r²SCAN gives orthorhombic CaIrS₂O [Cmcm, No. 63] (at 5 GPa) an average volume per atom of 15.5 Å³/atom. PBE gives orthorhombic disodium oxide [Pnma, No. 62] (+3% uniaxial strain along [100]) an average volume per atom of 13.9 Å³/atom. As measured, unstrained Na2O (Fm-3m) has a volume of 14.25 Å³/atom (diffraction). PET-OMat-S (machine-learned potential) gives orthorhombic HfZr₂VN₄ [Pmm2, No. 25] an average volume per atom of 11.3 Å³/atom. PET-MAD-S 1.6 (machine-learned potential) predicts that orthorhombic ScTi₃C₄ [Cmmm, No. 65] (+3% biaxial strain in the (010) plane) has an average volume per atom of 11.3 Å³/atom. PBEsol predicts that rhombohedral Sc₄In₃N₇ [R3̄m, No. 166] (R-3m order with 43% unlike pairs) has an average volume per atom of 11.9 Å³/atom. PBE gives AgTlSTe [P1] an average volume per atom of 31.1 Å³/atom. PBE predicts that rhombohedral Ti₂Mo₂C₃ [R3m, No. 160] (+1% biaxial strain in the (0001) plane) has an average volume per atom of 11.7 Å³/atom. PBE predicts that rhombohedral In₃Ga₂P₄As [R3m, No. 160] (+0.75% uniaxial strain along [0001]) has an average volume per atom of 24.9 Å³/atom.